{"compound": "hexagonal NbB2", "system": "substitutional Y on the Nb site, with 4.17% yttrium", "method": "DFT (r2SCAN)", "density of states within about 0.4 eV of the Fermi level [states/eV per atom]": 0.313}
{"compound": "PdNb2S6", "space_group": "C2/m", "system": "neutral Pd-on-S antisite (site 2 of 3), 27-atom cell", "method": "rVV10", "density of states within about 0.4 eV of the Fermi level [states/eV per atom]": 0.198}
{"compound": "CoZrHfSi2", "space_group": "C2/m, no. 12", "method": "DFT (PBEsol)", "volume [Å³/atom]": 15.5}
{"compound": "GaBiO3", "space_group": "Pmc2_1, no. 26", "method": "hybrid DFT (HSE06)", "formation energy [eV/atom]": -1.50}
{"compound": "HgBa2Sb2", "space_group": "Cmc2_1, no. 36", "method": "DFT (PBEsol)", "volume [Å³/atom]": 36.4}
{"compound": "Pt3VS2Se6", "space_group": "Pm, no. 6", "system": "nanosheet, 1 monolayer", "method": "r2SCAN+D3(BJ)", "remark": "doubtful: it includes the strain energy of another functional's geometry", "formation energy [eV/atom]": -0.42}
{"compound": "scheelite-type BiLiF4 (101)", "system": "film thickness 14.3 Å", "method": "hybrid DFT (HSE06)", "calculated band gap [eV]": 6.34}
{"compound": "KCuSe", "space_group": "P63/mmc", "method": "DFT (r2SCAN)", "lattice constant a [Å]": 4.157, "lattice constant c [Å]": 9.651, "expt.": "a = 4.18 Å"}
{"compound": "V8Mo", "space_group": "I4/mmm", "system": "(100) surface, 13.4 Å film", "method": "HISS", "density of states within about 0.2 eV of the Fermi level [states/eV per atom]": 0.819}
{"compound": "L12 Ir3V", "system": "substitutional Ti on the vanadium site, substituted fraction x = 1/8", "method": "PET-MAD-S 1.6 (machine-learned potential)", "substitution energy [eV]": -1.19}
{"compound": "La2AsSe (110)", "space_group": "P4/mmm, no. 123", "system": "film thickness 6.1 Å", "method": "hybrid DFT (HSE06)", "calculated band gap [eV]": 0.00}
{"compound": "Ba4SbSe2Br", "space_group": "I4/mmm, no. 139", "system": "substitutional S on the Se site, substituted fraction x = 1/8", "method": "r2SCAN+D4", "remark": "doubtful: it includes the strain energy of another functional's geometry", "substitution energy [eV]": -0.01}